Simulation summary

| crystal | space group | system | theory | remark | result | measured |
|---|---|---|---|---|---|---|
| CsRb2Cr3Se6 | Cm, No. 8 | - | PBEsol+U+SOC | - | largest spin moment on one atom 3.331 μB; largest orbital moment on one atom, in size 0.007 μB | - |
| MnHg15S16 | I-43m, No. 217 | - | WC | - | largest spin moment on one atom 4.177 μB | - |
| LiRuBi2O6 | P21/c | - | r2SCAN | not the ground state | largest spin moment on one atom 1.692 μB | - |
| BGe11N16 | P1, No. 1 | - | PBEsol | doubtful | largest spin moment on one atom 0.111 μB | - |
| CeRuAsO | P4/nmm, No. 129 | - | HISS | - | largest spin moment on one atom 0.902 μB | - |
| BiMnSe3 | P2_1/m, No. 11 | (0 1 0) surface plane, 7.3 Å thick layer | HSE06 | - | largest spin moment on one atom 4.032 μB | - |
| Ba2IrCuO6 | I4/m | - | HSE06 | not the ground state | largest spin moment on one atom 1.416 μB | - |
| RbFeS2 | C2/m, No. 12 | - | PBEsol | - | largest spin moment on one atom 2.437 μB | RbFeS2 (C2/c): ordered moment 1.8 μB (powder, for Fe, neutron diffraction) |
| Pd3V2S8 | - | P dopant on a S site (3-fold site) in a sheet, dopant: P, 3.12% | r2SCAN | - | largest spin moment on one atom 0.335 μB | - |
| VMo2NbSe8 | P-6m2, No. 187 | Cl dopant on a Se site (site 4 of 4), 1 out of 24 | rVV10 | - | largest spin moment on one atom 0.929 μB | - |
| SiO2 | P1 | F substituting for O (site 7 of 8), 1 in 16 | PBEsol | doubtful | largest spin moment on one atom 0.301 μB | - |
| hexagonal CsVCl3 | P63/mmc | - | HSE06 | not the ground state | largest spin moment on one atom 2.643 μB | ordered moment 1.9 μB (CsNiCl3 type, single crystal, for V, extrapolated to 0 K) |